In the lab, ZrRu (Pm-3m) at ambient pressure shows a melting point of 2130 °C. According to DFT (PBEsol), CsCl-type ZrRu (at 20 GPa) has an electronic density of states near the Fermi level (within about 0.2 eV) of 0.292 states/eV per atom, an average band velocity magnitude at E_F of 7.218 10⁵ m/s and a melting point of 2888 K.

According to RPBE, HfSiSe in P4/nmm, #129 (on the lattice of HfSiS) has an electronic density of states near the Fermi level (within about 0.2 eV) of 0.153 states/eV per atom.

At the DFT (PBE) level, NbBGe2 in R3m, #160 shows an electronic density of states near the Fermi level (within about 0.2 eV) of 0.335 states/eV per atom and an average band velocity magnitude at E_F of 6.495 10⁵ m/s.

At the LDA (VWN) level, B2NP in P-3m1, #164 shows an electronic density of states near the Fermi level (within about 0.2 eV) of 0.288 states/eV per atom and an average band velocity magnitude at E_F of 9.678 10⁵ m/s.

At the SCAN level, Ca3In in Fm-3m (-2% biaxial strain in the (001) plane) shows an electronic density of states near the Fermi level (within about 0.2 eV) of 0.701 states/eV per atom and an average band velocity magnitude at E_F of 4.138 10⁵ m/s.

At the DFT (PBEsol) level, Cu2CdZnO4 (copper cadmium zinc oxide) in P4/mmm, #123 shows an electronic density of states near the Fermi level (within about 0.2 eV) of 0.495 states/eV per atom, a shear modulus (VRH average) of 44.42 GPa, a Young's modulus (Voigt–Reuss–Hill average) of 122.9 GPa, a second-order elastic constant C11 of 223.8 GPa, a second-order elastic constant C12 of 154.2 GPa and a second-order elastic constant C13 of 149.3 GPa.

According to DFT (PBE), BaAl2PbO6 (barium aluminum lead oxide) in P4/mmm, #123 has an electronic density of states near the Fermi level (within about 0.2 eV) of 0.542 states/eV per atom.

According to AM05, the W-Mo compound WMo in Cmmm, #65 has an electronic density of states near the Fermi level (within about 0.2 eV) of 0.523 states/eV per atom, a shear modulus (VRH average) of 142.4 GPa, a Young's modulus (Voigt–Reuss–Hill average) of 369.8 GPa and an E − E(CsCl-type) of 5.35 meV atom⁻¹.

According to DFT (LDA), Ag2CdTiO4 (silver cadmium titanium oxide) in P-3m1, #164 has an electronic density of states near the Fermi level (within about 0.2 eV) of 0.870 states/eV per atom.

At the DFT (PBEsol) level, W3Ge2Si4 in Fmm2, #42 (+2.4% uniaxial strain along [010], other dimensions held) shows an electronic density of states near the Fermi level (within about 0.2 eV) of 0.126 states/eV per atom, a strain energy of 11.10 meV atom⁻¹ and an applied uniaxial stress (σ > 0 for tension) of 10.34 GPa.

According to DFT (PBEsol), Hf2CN in R-3m, #166 (-1% biaxial strain in the (0001) plane) has an electronic density of states near the Fermi level (within about 0.2 eV) of 0.226 states/eV per atom, a strain energy of 4.302 meV atom⁻¹ and a mean in-plane stress σ_∥ (positive = tensile) of -5.829 GPa.

Measurements on Au (Fm-3m) find a shear modulus of 27.5 GPa, a Young's modulus of 80 GPa (fcc, 298 K), a C11 of 190 GPa and a C12 of 157 GPa (fcc). According to DFT (LDA), fcc Au has an electronic density of states near the Fermi level (within about 0.2 eV) of 0.279 states/eV per atom, an average band velocity magnitude at E_F of 13.46 10⁵ m/s, a shear modulus (VRH average) of 25.44 GPa, a Young's modulus (Voigt–Reuss–Hill average) of 73.18 GPa, a second-order elastic constant C11 of 216.3 GPa and a second-order elastic constant C12 of 188.8 GPa.

According to DFT (PBEsol), the Hf-Nb-W-Mo compound HfNbW2Mo2 in Imm2, #44 (on the lattice of HfZrW2Mo2) has an electronic density of states near the Fermi level (within about 0.2 eV) of 0.565 states/eV per atom.

According to DFT (r2SCAN), a 2D form of GaSbSeTe2 has an electronic density of states near the Fermi level (within about 0.2 eV) of 0.316 states/eV per atom.

According to DFT (PBE), Ti4MoN5 (titanium molybdenum nitride) in C2/m, #12 (-1% biaxial strain in the (001) plane) has an electronic density of states near the Fermi level (within about 0.2 eV) of 0.373 states/eV per atom.

At the DFT (PBEsol) level, MnVSi2 in P21 (-1.2% uniaxial strain along [010]) shows an electronic density of states near the Fermi level (within about 0.2 eV) of 0.800 states/eV per atom, a spin polarization P close to the Fermi level of 3.63 %, a max. atomic spin moment m_s of 0.698 Bohr magnetons, a strain energy of 1.867 meV atom⁻¹ and an applied uniaxial stress (σ > 0 for tension) of -3.965 GPa.

At the LAK level, CaZrNi6B in P4mm shows an electronic density of states near the Fermi level (within about 0.2 eV) of 0.355 states/eV per atom.

According to DFT (PBEsol), a sheet of CuAlAsI (+2.4% biaxial strain in its plane) has an electronic density of states near the Fermi level (within about 0.2 eV) of 0.541 states/eV per atom.

According to r²SCAN+rVV10, melonite (NiTe2) (-1.5% biaxial strain in the (10-10) plane) has an electronic density of states near the Fermi level (within about 0.2 eV) of 0.492 states/eV per atom and an average band velocity magnitude at E_F of 6.351 10⁵ m/s.

According to DFT (PBE), bcc Ta has an electronic density of states near the Fermi level (within about 0.2 eV) of 1.356 states/eV per atom and an average band velocity magnitude at E_F of 5.850 10⁵ m/s.

According to DFT (LDA), the Ru-Cu compound Ru2Cu in I4/mcm, #140 has an electronic density of states near the Fermi level (within about 0.2 eV) of 1.090 states/eV per atom.

At the DFT (PBEsol) level, 1T-PdTe2 (+1.12% shear strain between [1-100] and [0001]) shows an electronic density of states near the Fermi level (within about 0.2 eV) of 0.489 states/eV per atom, a strain energy of 0.127 meV atom⁻¹ and a τ_shear of 0.232 GPa.

At the DFT (PBEsol) level, ScAs2S4I in P4/mmm shows an electronic density of states near the Fermi level (within about 0.2 eV) of 0.303 states/eV per atom.

According to rSCAN, Li2PbSi (lithium lead silicide) in P6_3/mmc, #194 (at 2 GPa) (remark: doubtful) has an electronic density of states near the Fermi level (within about 0.2 eV) of 0.328 states/eV per atom.